| Crystal | Symmetry | System | Theory | Calculated electronic band gap [eV] | lab value |
|---|---|---|---|---|---|
| Mg2Cd2Se3Te | P3m1 | - | PBE | 1.01 | - |
| tetragonal LuNi$_{2}$B$_{2}$C (lutetium nickel borocarbide) | I4/mmm, No. 139 | +0.75% axial strain in the [110] direction | rev-vdW-DF2 | 0.00 | unstrained LuNi2B2C (I4/mmm): band gap 0 eV (a metal, no gap) |
| monoclinic HgCd$_{2}$BeTe$_{4}$ | Pm, No. 6 | +0.75% isotropic strain within the (010) plane | PBE0@PBE | 1.89 | - |
| monoclinic ZrHfY$_{2}$O$_{7}$ | Cm, No. 8 | - | GW (G0W0@PBE) | 5.86 | - |
| monoclinic AlGa$_{5}$N$_{4}$P$_{2}$ | Cm, No. 8 | - | PBEsol+D3(BJ) | 0.00 | - |
| Sn2GeSi5 | Pm | +4.5% biaxial strain in the (100) plane | r2SCAN | 0.00 | - |
| hexagonal ordered W$_{0.5}$Mo$_{0.5}$S$_{2}$ | P-6m2, No. 187 | +3% isotropic strain within the (0001) plane | GW (G0W0@PBE) | 0.95 | unstrained W0.5Mo0.5S2 (alloy, P63/mmc): band gap 1.4 eV (photoluminescence at ambient conditions) |
| tetragonal ordered In$_{0.4}$Ga$_{0.6}$Sb | I-4m2, No. 119 | +2.4% isotropic strain within the (001) plane | PBEsol | 0.00 | unstrained In0.4Ga0.6Sb (alloy, F-43m): band gap 0.4 eV (polycrystal, 300 K, electrical and optical) |
| InAlPAs | R3m | +1% biaxial strain in the (0001) plane | PBEsol | 0.74 | - |
| orthorhombic TiSnPb$_{2}$S$_{6}$ | Amm2, No. 38 | at 1 GPa | PBE | 1.04 | - |
| tetragonal Hf$_{2}$N$_{2}$O | I4/mmm, No. 139 | - | PBEsol | 1.84 | - |
| rhombohedral Rh$_{3}$Te$_{8}$ | R-3, No. 148 | -2.25% axial strain in the [1-100] direction | PBEsol | 0.00 | - |